With GGA-PBEsol, we obtain for perovskite KTaO3 (remark: doubtful) a lattice thermal conductivity (κxx + κyy + κzz)/3 at 300 K of 13.64 W/mK and an isotropic average of the lattice thermal conductivity tensor at 300 K in the absence of isotopic disorder of 13.72 W/mK. Measurements on it find a thermal conductivity of 13.1 W/(m K) (300 K).
With r²SCAN, we obtain for hexagonal close-packed La (under 4 GPa pressure) an a-axis lattice constant of 3.611 angstrom, a cell parameter along the c axis of 5.794 angstrom, a crystallographic density Dx of 7.051 g/cm3, a mean nearest-neighbor separation of 3.569 angstrom, a distance from lanthanum to the closest atom in its first coordination shell of 3.569 angstrom and a longest La–neighbour distance in the first coordination sphere of 3.611 angstrom. When La (α-La type, P63/mmc) at ambient pressure is measured, the density is 6.15 g/cm³ (298 K).
Calculations on trigonal Zr2HfN3 (space group P-3m1) (constrained to the Zr2TiN3 lattice) with GGA-PBEsol yield a mean density of states in a window of roughly ±0.2 eV centred on EF of 0.279 states/eV per atom, an orientationally averaged unscreened plasma frequency of 8.836 eV, a Drude plasma frequency for light polarized in the basal plane of 8.956 eV, an intraband plasma energy for polarisation parallel to the c axis of 8.591 eV, a ⟨ρλ⟩ (orientational average) of 6.861 10⁻¹⁶ Ω m² and an in-plane ρ0 × λ (⊥ c) of 6.607 10⁻¹⁶ Ω m².
Calculations on tetragonal Ta2Si (space group I4/mcm) (+2% equibiaxial strain in (110)) with GGA-PBEsol yield an a-axis lattice constant of 6.157 angstrom, a cell parameter along the c axis of 5.140 angstrom, a crystallographic density Dx of 13.30 g/cm3, a mean nearest-neighbor separation of 2.615 angstrom, a distance from tantalum to the closest atom in its first coordination shell of 2.615 angstrom and a longest Ta–neighbour distance in the first coordination sphere of 3.311 angstrom. In the lab, unstrained Ta2Si (C16, I4/mcm) shows a density of 13.5 g/cm³. In the lab, unstrained Ta2Si (CuAl2 type, I4/mcm) shows a = 6.157, c = 5.04 Å.